Simulation summary

r²SCAN+D3(BJ) predicts that YTeBr (Pmmn) has a cell volume per atom of 35 A^3/atom.
TM gives TiMoCu (P4/nmm) a cell volume per atom of 14 A^3/atom.
DFT-PBEsol predicts that CsMgAs (C2/m) has a cell volume per atom of 34 A^3/atom.
DFT-r2SCAN gives MoZr2N (C2/m) a cell volume per atom of 17 A^3/atom.
r²SCAN+rVV10 gives CaNiPt2Al2 (Cmmm) a cell volume per atom of 16 A^3/atom.
AM05 predicts that Mg3BN3 (P63/m) has a cell volume per atom of 10 A^3/atom. Measurements on Mg3BN3 (P63/mmc) find a volume of 12.46 Å³/atom (diffraction).
DFT-r2SCAN predicts that SrSe3 (Pc) has a cell volume per atom of 29 A^3/atom.
DFT-r2SCAN gives 3R-CuFeO2 a cell volume per atom of 11 A^3/atom. As measured, it has a volume of 11.41 Å³/atom (diffraction).